{"formula": "CaMg3Se4", "sg": "Cm", "xc": "vdW-DF-cx", "theoretical Eg^dir [eV]": 2.681}
{"formula": "orthorhombic KCl", "sg": "Cmcm", "experimental value": "KCl (Fm-3m): static permittivity 4.85", "xc": "r2SCAN", "static relative permittivity": 3.7}
{"formula": "trigonal HfSeTe", "sg": "P3m1", "case": "uniaxial strain ε = +1.2% along [11-20]", "xc": "r²SCAN+D3(BJ)", "average lateral strain [%]": -0.229}
{"formula": "orthorhombic Ba3SeTe2", "sg": "Immm", "xc": "PBEsol", "hole effective mass (harmonic mean over directions) [m0]": 0.400, "Hill shear modulus [GPa]": 19.23, "Young's modulus E in the Hill approximation [GPa]": 48.60, "Poisson's ratio (Hill)": 0.264, "isotropic aggregate VP [km/s]": 3.386}
{"formula": "tetragonal La2ScAg", "sg": "P4mm", "xc": "PET-OMat-S (machine-learned potential)", "Hill shear modulus [GPa]": 18.94, "Young's modulus E in the Hill approximation [GPa]": 47.86, "single-crystal elastic constant C11 [GPa]": 58.81, "single-crystal elastic constant C12 [GPa]": 23.15, "single-crystal elastic constant C13 [GPa]": 26.95, "single-crystal elastic constant C33 [GPa]": 37.89}
{"formula": "ZrSnSe3Te", "sg": "P3m1", "case": "on the lattice of ZrPtSe3Te", "xc": "OFR2", "average DOS within approximately ±0.2 eV of the Fermi level [states/eV per atom]": 0.215}
{"formula": "monoclinic ordered In0.5Al0.5S", "sg": "C2/c", "case": "lattice fixed to that of InAlSe2", "xc": "PBEsol", "average nearest-neighbor distance ⟨dNN⟩ [Å]": 2.460, "average nearest-neighbor distance at the 2-coordinate S site [Å]": 2.294}
{"formula": "orthorhombic CsRb2MgBr5", "sg": "Immm", "case": "(100)-plane biaxial strain: -0.75%", "xc": "r2SCAN", "average volume per atom [Å³/atom]": 36.9}
{"formula": "W2Nb2CN3", "sg": "Amm2", "xc": "MACE-MPA-0 (machine-learned potential)", "remark": "without LO-TO splitting", "ω_max(Γ) [cm⁻¹]": 484}
{"formula": "wurtzite ZnTe", "sg": "P63mc", "case": "+3.6% shear strain between [11-20] and [0001]", "experimental value": "ZnTe (P63mc): band gap 2.3 eV (nanostructure, micro-photoluminescence of single nanowires at room temperature)", "xc": "HSE06", "theoretical energy band gap [eV]": 2.22}
{"formula": "CaP", "sg": "C2/m", "xc": "HSE06", "average DOS within approximately ±0.2 eV of the Fermi level [states/eV per atom]": 0.039}
{"formula": "tetragonal BaYSe2F", "sg": "P4/mmm", "case": "(001)-plane biaxial strain: -1%", "xc": "GW (G₀W₀@r²SCAN)", "theoretical energy band gap [eV]": 2.99}
{"formula": "orthorhombic TeSe3O8", "sg": "Ama2", "case": "uniaxial strain ε = -2% along [010]", "xc": "HSE06+D3(BJ)", "theoretical energy band gap [eV]": 4.63}
{"formula": "tetragonal Co2ZrGe2", "sg": "I4/mmm", "case": "(110)-plane biaxial strain: +0.8%", "xc": "HSE06", "theoretical energy band gap [eV]": 0.00}
{"formula": "trigonal Ti2W3S4Se6", "sg": "P3m1", "xc": "rVV10", "bulk modulus B0 [GPa]": 45}
{"formula": "tetragonal AlB4N5", "sg": "I-4m2", "xc": "evGW0@r²SCAN", "theoretical energy band gap [eV]": 4.79}